Within DFT-HSE06, a neutral magnesium vacancy (site 2 of 3) in Mg3Zn4S6Se (P1) (28-atom cell) (remark: doubtful: the moment doesn't fit the electron count, so bands are partly filled on this k-mesh) is found to have a calculated max. energy gap near E_F of 2.951 eV, a calculated energy gap between occupied and unoccupied states of 0.000 eV, a total spin moment per cell of 1.5 μB and a largest on-site spin moment of 0.248 μB.
A neutral native boron interstitial in BaB2S4 (Cc) (28-atom cell) was studied in HSE06@PBE (remark: doubtful), where its calculated max. energy gap near E_F equals 1.414 eV.
trihafnium tetranitride (I4_1/amd) was studied in DFT-PBE, where its calculated max. energy gap near E_F equals 0.946 eV and its calculated energy gap between occupied and unoccupied states equals 0.946 eV. Measurements on Hf3N4 (cubic Th3P4 type, I-43d) find a band gap of 1.8 eV (nearly direct; spectroscopy combined with theory, soft X-ray spectroscopy).
Within WC, Mg4GeSiO8 (P3m1) is found to have a calculated max. energy gap near E_F of 3.748 eV and a calculated energy gap between occupied and unoccupied states of 3.748 eV.
wurtzite aluminium nitride (P6_3mc) was studied in MS2, where its calculated max. energy gap near E_F equals 4.552 eV and its calculated energy gap between occupied and unoccupied states equals 4.552 eV. In experiments on it, the band gap is 6.02 eV (298 K, direct).
A gallium dopant on an indium site (next to 1 In and 3 Se) in In2SeS (P6_3mc) (1 in 16) was studied in PBE0@PBE, where its calculated max. energy gap near E_F equals 1.955 eV and its calculated energy gap between occupied and unoccupied states equals 1.955 eV.
Within DFT-PBEsol, a neutral copper interstitial defect in β-bismuth orthoarsenate (24-atom cell) is found to have a calculated max. energy gap near E_F of 0.536 eV and a calculated energy gap between occupied and unoccupied states of 0.000 eV.
A neutral native oxygen interstitial in BaSrZrTiO6 (F-43m) (30-atom cell) was studied in vdW-DF, where its calculated max. energy gap near E_F equals 0.449 eV and its calculated energy gap between occupied and unoccupied states equals 0.449 eV.
Within PW91, rock-salt cadmium monosulfide is found to have a calculated max. energy gap near E_F of 0.218 eV and a calculated energy gap between occupied and unoccupied states of 0.218 eV. In experiments on CdS (phase not stated), the band gap is 2.43 eV (298 K, direct, bulk value).
Within SCAN, a gallium dopant on a silicon site (site 1 of 2) in α-trisilicon tetranitride (1 in 12) (remark: doubtful: the moment doesn't fit the electron count, so bands are partly filled on this k-mesh) is found to have a calculated max. energy gap near E_F of 5.295 eV and a calculated energy gap between occupied and unoccupied states of 0.000 eV. In experiments on undoped Si3N4 (P31c), the optical gap is 5.6 eV (powder, diffuse reflectance edge).
Within DFT-PBE, a neutral O vacancy in stishovite (SiO2) (P42/mnm) (24-atom cell) is found to have a calculated max. energy gap near E_F of 3.746 eV and a calculated energy gap between occupied and unoccupied states of 3.746 eV. Experiment gives undoped SiO2 (P42/mnm) an optical gap of 8.75 eV (single crystal, 290 K, optical absorption threshold).
Within DFT-PBE, Zn5SSe4 (Cm) is found to have a calculated max. energy gap near E_F of 1.189 eV and a calculated energy gap between occupied and unoccupied states of 1.189 eV. In experiments on ZnS0.2Se0.8 (P63mc), the band gap is 2.84 eV (nanostructure, UV-vis absorption edge).
Within HSE06@PBE, a neutral Te vacancy (site 1 of 3) in WMoSTe3 (P3m1) (24-atom cell) is found to have a calculated max. energy gap near E_F of 0.735 eV and a calculated energy gap between occupied and unoccupied states of 0.735 eV.
Mo4S3Se5 (P3m1) was studied in HSE06@PBE, where its calculated max. energy gap near E_F equals 0.728 eV and its calculated energy gap between occupied and unoccupied states equals 0.728 eV.
Within PBE0@PBE, a neutral native oxygen interstitial in GeSi3O8 (Cmmm) (24-atom cell) is found to have a calculated max. energy gap near E_F of 6.284 eV and a calculated energy gap between occupied and unoccupied states of 6.284 eV.
Cd2Zn3Te5 (I-4m2) was studied in RPBE, where its calculated max. energy gap near E_F equals 1.131 eV and its calculated energy gap between occupied and unoccupied states equals 1.131 eV. Measurements on Cd0.4Zn0.6Te (alloy, zincblende, F-43m) find an optical gap of 1.7 eV (film, direct, thermally evaporated, annealed at 400 C in Ar, UV-VIS-NIR spectroscopy).
A neutral osmium vacancy in MoSi2-type OsAl2 (under -1.6% of biaxial strain in the (001) plane, 27-atom cell) was studied in DFT-PBEsol, where its calculated max. energy gap near E_F equals 0.223 eV and its calculated energy gap between occupied and unoccupied states equals 0.000 eV.
A zinc dopant on an aluminum site in GaAlN2 (P3m1) (11.1% Zn) was studied in r2SCANh, where its calculated max. energy gap near E_F equals 3.667 eV and its calculated energy gap between occupied and unoccupied states equals 0.000 eV.
A bismuth dopant on a germanium site (site 1 of 2) in Ge3TiO8 (C2/m) (11.1% Bi) was studied in PBE0 (remark: doubtful: a missing or small moment may come from starting with too little spin, or none), where its calculated max. energy gap near E_F equals 1.751 eV, its calculated energy gap between occupied and unoccupied states equals 0.000 eV, its total spin moment per cell equals 0.000 μB and its largest on-site spin moment equals 0.000 μB.
Within DFT-PBEsol, a phosphorus dopant on a carbon site (3-fold site) in ZrSiC2 (R3m) (1 in 14) is found to have a calculated max. energy gap near E_F of 0.965 eV and a calculated energy gap between occupied and unoccupied states of 0.000 eV.
A neutral indium antisite on the gallium site in Y2GaInN4 (R-3m) (32-atom cell) was studied in PBE0@PBE, where its calculated max. energy gap near E_F equals 3.488 eV and its calculated energy gap between occupied and unoccupied states equals 3.488 eV.
Hf substituting for Nb in Li2TaNbO6 (R-3) (1 in 4) was studied in DFT-HSE06, where its calculated max. energy gap near E_F equals 3.879 eV, its calculated energy gap between occupied and unoccupied states equals 0.000 eV and its largest on-site spin moment equals 0.072 μB.
Within HSE06@PBE, an arsenic dopant on an oxygen site in SiGeN2O (P2_1) (25% As) is found to have a calculated max. energy gap near E_F of 1.935 eV, a calculated energy gap between occupied and unoccupied states of 1.800 eV, a total spin moment per cell of 1 μB and a largest on-site spin moment of 0.311 μB.
Within revPBE, HfSiC2 (P3m1) is found to have a calculated max. energy gap near E_F of 0.944 eV and a calculated energy gap between occupied and unoccupied states of 0.944 eV.